crystal  symmetry  case  method  remark  result  lab value
La2GaInO6  P4/mmm  -  DFT-LDA  -  theoretical density 7.419 g/cc; mean nearest-neighbor separation 2.099 Å; cell parameter a 3.983 Å; c lattice constant 7.878 Å; ⟨d⟩ from the In site to its 6 NNs 2.024 Å  -
Cu4PdNiSn2  Pmm2  -1% biaxial strain in the (001) plane  DFT (PBE)  -  mean density of states in a window of roughly ±0.2 eV centred on EF 0.385 states/eV per atom  -
GeSc2Te4  I-4m2  -  DFT (PBEsol)  -  volume 28.0 Å^3/atom  -
Sb2SSeTe  -  two-dimensional crystal, +4.5% biaxial strain in its plane  PBE+D3(BJ)  without LO-TO splitting  highest optical phonon frequency at Γ 213 cm⁻¹  -
14H-silicon carbide  -  +0.8% biaxial strain in the (0001) plane  DFT (PBEsol)  -  me* 0.45 m_e  unstrained SiC (phase not stated): electron mass = 0.6 m_e (mean value)
HgZn3S2Te2  P3m1  -0.5% biaxial strain in the (0001) plane  DFT (PBEsol)  -  cell parameter a 4.073 Å; c lattice constant 13.78 Å; theoretical density 6.005 g/cc; mean nearest-neighbor separation 2.453 Å; shortest bond length from Hg to its first coordination sphere 2.494 Å; distance from Hg to its farthest first-shell neighbor 2.747 Å  -
TiNbAlC  P-6m2  -  PET-MAD-S 1.6 (machine-learned potential)  -  B0 156 GPa  TiNbAlC (alloy, P63/mmc): bulk modulus = 183 GPa (synchrotron XRD in diamond anvil cell)
Hg2PbP2  P-4m2  -  AM05  -  mean density of states in a window of roughly ±0.2 eV centred on EF 0.432 states/eV per atom  -
Sr2HfRuO6  P4/mmm  -1.6% biaxial strain in the (100) plane  SevenNet-0 (machine-learned potential)  -  volume 13.2 Å^3/atom  -
HfWSbP  Imm2  +1.2% biaxial strain in the (001) plane  PET-MAD-S 1.6 (machine-learned potential)  -  E_strain 4.509 meV atom⁻¹; half-trace of the in-plane stress tensor (compression negative) 3.163 GPa  -
HfSSe  -  two-dimensional crystal  DFT-LDA  -  average two-dimensional elastic modulus E2D 77.51 N/m  -
NaTa3O8  Pmmn  -  HSE06@PBE  -  calculated band-gap energy 5.06 eV  -